DFT results

cubic ordered InAs₀.₇₅P₀.₂₅ (P4̄3m), +0.8% biaxial strain in the (001) plane | PBE (remark: without LO-TO splitting) | highest optical phonon frequency at Γ 277 cm-1
C, 2D form, -1.2% biaxial strain in its plane | LCBOP (force field) (remark: without LO-TO splitting) | highest optical phonon frequency at Γ 1624 cm-1
CoNiSi4 (P4/mmm), +2% uniaxial strain along [001] | PBE (remark: without LO-TO splitting) | highest optical phonon frequency at Γ 389 cm-1
3R-CaSi2 (R-3m), +2.4% biaxial strain in the (0001) plane, other dimensions held | PET-OMat-S (machine-learned potential) (remark: without LO-TO splitting) | highest optical phonon frequency at Γ 377 cm-1 [observed: unstrained CaSi2 (layered Zintl phase, R-3m): highest zone-centre phonon = 415 cm⁻¹ (powder, Raman spectroscopy)]
Mn2Ni4TlGa (R-3m) | MACE-MPA-0 (machine-learned potential) (remark: without LO-TO splitting) | highest optical phonon frequency at Γ 242 cm-1
rhombohedral ordered Hg₀.₅Cd₀.₅O (R3m), on the lattice of HgZnO2 | SevenNet-l3i5 (machine-learned potential) (remark: without LO-TO splitting) | highest optical phonon frequency at Γ 574 cm-1
tetragonal SrCaTi₂O₆ (I4̄2m), -3.6% biaxial strain in the (001) plane, other dimensions held | r2SCAN (remark: without LO-TO splitting) | highest optical phonon frequency at Γ 902 cm-1
Ru2PtNiSi4 (Pm) | MACE-MPA-0 (machine-learned potential) (remark: without LO-TO splitting) | highest optical phonon frequency at Γ 404 cm-1
rock-salt NaCl (Fm3̄m) | LDA (remark: without LO-TO splitting) | highest optical phonon frequency at Γ 189 cm-1 [observed: NaCl (Fm-3m): highest zone-centre phonon = 164 cm⁻¹ (film, far-infrared transmission)]
cubic CaCl₂ (Fm3̄m) | PBE (remark: without LO-TO splitting) | highest optical phonon frequency at Γ 186 cm-1
trigonal La₂Au₂MgSn (P3m1) | PBE (remark: without LO-TO splitting) | highest optical phonon frequency at Γ 234 cm-1
rhombohedral Y₃GaO₆ (R3) | MACE-MPA-0+D3(BJ) (machine-learned potential) (remark: without LO-TO splitting) | highest optical phonon frequency at Γ 597 cm-1
Si-I | optB88-vdW (remark: without LO-TO splitting) | highest optical phonon frequency at Γ 510 cm-1 [observed: highest zone-centre phonon = 520 cm⁻¹ (diamond cubic, single crystal, micro-Raman)]
SiC (R-3m) | AM05 (remark: without LO-TO splitting) | highest optical phonon frequency at Γ 940 cm-1 [observed: SiC (3-layer polytype, F-43m): highest zone-centre phonon = 795 cm⁻¹ (Raman)]
orthorhombic ordered Ti₀.₅Hf₀.₅O₂ (Pnc2), on the lattice of SnHfO4 | PBEsol (remark: without LO-TO splitting) | highest optical phonon frequency at Γ 741 cm-1
rhombohedral ordered Cd₀.₂Hg₀.₈S (R3m) | Stillinger-Weber (force field) (remark: without LO-TO splitting) | highest optical phonon frequency at Γ 368 cm-1